Computed values

| compound | space group | system | method | remark | result | measured |
|---|---|---|---|---|---|---|
| YCuSTe | R-3m | - | LDA | - | direction-averaged hole mass m_h (harmonic mean) 0.496 m0 | - |
| FePb | Cmmm | - | HSE06 | - | electronic density of states near the Fermi level (within about 0.4 eV) 0.335 states/eV per atom; degree of spin polarisation around E_F 4.19 %; highest spin magnetic moment among all atomic sites 3.162 μB | - |
| InGeBiS | P3m1 | - | HSE06+D3(BJ) | - | E_f -0.22 eV atom⁻¹ | - |
| SrCaO2 | P4/mmm | at 2 GPa | rigid-ion Morse (force field) | - | cell volume per atom 15.0 Å^3/atom | - |
| chalcopyrite AgGaS2 | I-42d | - | optB88-vdW | - | theoretical E_gap 0.94 eV | band gap 2.75 eV (chalcopyrite) |
| TiCoBi | F-43m | - | HSE06 | - | electron effective mass 1.24 m0 | - |
| LuPtGe3 | I4mm | on the lattice of LaPtGe3 | GGA-PBEsol | - | electronic density of states near the Fermi level (within about 0.2 eV) 0.313 states/eV per atom; intraband plasma frequency ω_p (isotropic average) 4.773 eV; in-plane Drude plasma frequency 5.447 eV; Drude plasma energy ħω_p along the c axis 3.000 eV; product of resistivity and electron mean free path, averaged over directions 17.55 10⁻¹⁶ Ω m²; basal-plane ρλ 13.90 10⁻¹⁶ Ω m² | - |
| HfLi3CuZn | R3m | - | GGA-PBEsol | - | elastic modulus C33 86.45 GPa; elastic modulus C44 36.59 GPa; ν_VRH 0.268; polycrystalline longitudinal sound velocity 4.092 km s⁻¹; aggregate shear-wave velocity V_S 2.303 km s⁻¹; elastic Debye temperature θ_D 315.2 K | - |
| MgSiPBi | I212121 | - | r²SCAN | without LO-TO splitting | highest optical phonon frequency at Γ 418 cm-1 | - |
| Li2CdZnAs2 | R3m | - | GGA-PBEsol | without LO-TO splitting | highest optical phonon frequency at Γ 345 cm-1 | - |
| HfCoZn | Cmcm | +1.5% uniaxial strain along [100], other dimensions held | SevenNet-l3i5 (machine-learned potential) | - | min. optical phonon freq. at Γ (imag. as negative) 88.64 cm-1 | - |
| W2IrPt | P4/mmm | - | vdW-DF-cx | - | E_f -0.25 eV atom⁻¹ | - |
| BiSb3S6 | Cm | at 1 GPa | LDA | doubtful: the gap is so narrow that the bands may be crossed or inverted | theoretical direct band gap 0.144 eV | - |
| Ca2AgInTe4 | I-42m | - | LMBJ | - | theoretical E_gap 1.99 eV | - |
| InGa3P3As | P3m1 | - | optB88-vdW | doubtful: it includes the strain energy of another functional's geometry | E_f -0.31 eV atom⁻¹ | - |
| AgCuS | Cmcm | - | r²SCAN | - | E_f -0.19 eV atom⁻¹ | - |
| SnHfO3 | P21/m | - | GGA-PBEsol | - | directionally averaged long-wavelength refractive index 2.519 | - |
| GaAl2PSb2 | P3m1 | - | LDA | - | E_f -0.24 eV atom⁻¹ | - |
| Tl2Pb2S3 | C2/m | - | r²SCAN+rVV10 | - | lattice parameter along the a axis 13.94 Å; cell length b 4.144 Å; lattice constant c 6.765 Å; ρ_calc 7.842 g/cm^3; mean nearest-neighbor separation 2.779 Å; angle β between the conventional lattice vectors a and c 94.97 deg | - |
| Zr2TiS3H3I3 | Cm | - | rVV10 | - | E_f -1.11 eV atom⁻¹ | - |
| Ba2SrP2O6 | C2/m | - | HSE06 | - | theoretical direct band gap 1.045 eV | - |
| HgSiF6 | R-3 | - | PBEsol+D3 | - | E_f -2.63 eV atom⁻¹ | - |
| ZrIrIn5 | P4/mmm | - | r²SCAN | - | cell volume per atom 21.8 Å^3/atom | - |
| 9R-BaRuO3 | R-3m | +3.6% shear strain between [1-100] and [11-20] | r²SCAN | without LO-TO splitting | highest optical phonon frequency at Γ 661 cm-1 | unstrained BaRuO3 (9-layer polytype, R-3m): highest zone-centre phonon 625 cm⁻¹ (single crystal, 300 K, Raman scattering) |